formula; symmetry; system; theory; remark; result; experiment
orthorhombic HfZn3; Cmcm; -; DFT-r2SCAN; -; V/N 15.7 Å^3/atom; -
hexagonal Dy10Sn3Sb3; P-62m; -; r²SCAN+rVV10; -; "modulus of rigidity (G) 46 GPa; Young's modulus E 114 GPa"; -
monoclinic Cu2ZnSiS4; Pc; (010) facet; HSE06, as a correction to r²SCAN+rVV10; -; "HSE06 ionization potential 6.08 eV; electron affinity (EA) from the HSE06 hybrid functional 2.97 eV"; -
hexagonal ZnMoN2; P63mc; (10-13) facet; DFT-r2SCAN; -; γ_surf 2.22 J/m²; -
Hf2Ta2Al3; P6/mmm; (10-10) surface; the study of adsorption in HSE06 (starting from r²SCAN's structures); -; hydrogen adsorption energy calculated with the HSE06 hybrid functional -1.266 eV; -
orthorhombic La3Cu4Ge4; Immm; (011) facet; DFT-r2SCAN; -; γ_surf 1.13 J/m²; -
hexagonal Zr5Sb3Se; P63/mcm; -; DFT-r2SCAN; -; incompressibility 118 GPa; -
tetragonal PdAu3; I4/mmm; (112) facet; RPBE; -; "RPBE adsorption energy of H 0.01 eV; RPBE adsorption energy of O 2.47 eV; RPBE adsorption energy of H relative to that of O -2.46 eV"; -
HgGeS; P21/m; -; DFT-HSE06; -; magnetic moment 0.00 μB per atom; -
monoclinic TlWCl6; Cm; -; DFT-r2SCAN; -; calculated E_gap 0.20 eV; -
orthorhombic Gd3Co2Ge7; Cmmm; -; DFT-r2SCAN; -; "maximum magnetic moment on an individual atom 7.12 Bohr magnetons; μ_0M_s 0.00 T; absolute spin polarisation at the Fermi level 0.00 %; min(E_non-FM) − EFM -11 meV per magnetic atom"; -
TaVN; P4/nmm; -; DFT-r2SCAN; -; magnetic moment 0.00 μB per atom; -
Ti3ZnN; Cmcm; -; DFT-r2SCAN; -; magnetic moment 0.00 μB per atom; -
cubic MgHg3S4; P-43m; -; DFT-r2SCAN; -; enthalpy of formation -0.56 eV/atom; -
triclinic Sr8Al11MoO24Se2; P1; -; DFT-r2SCAN; -; enthalpy of formation -3.10 eV/atom; -
tetragonal CrO(PO4); P4/n; -; r²SCAN+U+rVV10; -; interlayer sliding barrier 19.35 meV/Å^2; -
orthorhombic YIrSi; Pnma; -; r²SCAN+rVV10; -; enthalpy of formation -1.14 eV/atom; -
cubic Nd2InTe; Fm-3m; -; DFT-r2SCAN; 4f levels left out; calculated E_gap 0.00 eV; -
monoclinic Zn16Hf7ZrO32; C2/m; -; r²SCANh; -; magnetic moment 0.00 μB per atom; -
cubic Pb2Y2O7; Fd-3m; -; DFT-r2SCAN; -; enthalpy of formation -2.32 eV/atom; -
cubic GeAs4Te8; F-43m; -; r²SCAN+rVV10; -; incompressibility 32 GPa; -
cubic Mn2CoAl; F-43m; (110) facet; DFT-r2SCAN; -; "r²SCAN ΔE_ads(O) -1.37 eV; r²SCAN ΔE_ads(C) 1.85 eV; carbon adsorption energy minus oxygen adsorption energy with the r2SCAN meta-GGA functional 3.224 eV"; -
cubic Ag2MoO4; -; -; DFT-HSE06; -; "calculated smallest direct band-gap energy Eg,dir 3.59 eV; calculated band gap with SOC 3.50 eV"; optical gap 3.38 eV (the highest of five samples, the lowest being 3.30 eV, at an unstated temperature, by diffuse reflectance, on a powder)
ScCoGe; Pnma; -; DFT-r2SCAN; -; enthalpy of formation -0.69 eV/atom; -
NiAs-type PtSn; P63/mmc; -; r²SCAN+rVV10; -; enthalpy of formation -0.62 eV/atom; formation enthalpy -117 kJ/mol (NiAs type, 298 K)
Cu3FeS4; I-42m; -; DFT-r2SCAN; -; incompressibility 85 GPa; -
tetragonal In3GaP4; I-42m; -; r²SCAN+rVV10; -; enthalpy of formation -0.38 eV/atom; -
tetragonal SrCrO4; I41/a; -; DFT-HSE06; -; "calculated smallest direct band-gap energy Eg,dir 3.93 eV; calculated band gap with SOC 3.85 eV"; SrCrO4 (P21/c): band gap 2.44 eV
tetragonal Ta2Si; I4/mcm; (321) facet; DFT-r2SCAN; -; γ_surf 2.91 J/m²; -
orthorhombic RbZnScS3; Cmcm; -; r²SCAN+rVV10; -; static dielectric constant for point-charge screening 11.6; -
orthorhombic NbSi; Pnma; (210) facet, slab: large; DFT-r2SCAN; -; r²SCAN ΔE_ads(H) 0.035 eV; -
monoclinic InGa2AlO6; C2/c; -; DFT-r2SCAN; -; enthalpy of formation -2.29 eV/atom; -